LDA predicts that Ir3YSi2 (space group P6/mmm) has an average volume per atom of 15.8 Å³/atom.
GGA-PBEsol gives PbGe14Si (space group P3m1) an average volume per atom of 23.7 Å³/atom.
LDA predicts that Mg2Hg3Te5 (space group I-4m2) has an average volume per atom of 33.2 Å³/atom.
HSE06 predicts that ZnSe (space group P6_3/mmc) has an average volume per atom of 19.1 Å³/atom. In the lab, ZnSe (F-43m) shows a volume of 22.76 Å³/atom (diffraction).
GGA-PBEsol gives GaTi2Si (space group P6_3/mmc) an average volume per atom of 16.7 Å³/atom.
GGA-PBEsol gives AlAg2Ca (space group P6_3/mmc) an average volume per atom of 20.6 Å³/atom.
PET-OMat-S (machine-learned potential) predicts that SnNiMn (space group Cmcm) has an average volume per atom of 15.2 Å³/atom.
GGA-PBEsol gives K3BrI2 (space group Imm2) an average volume per atom of 56.4 Å³/atom.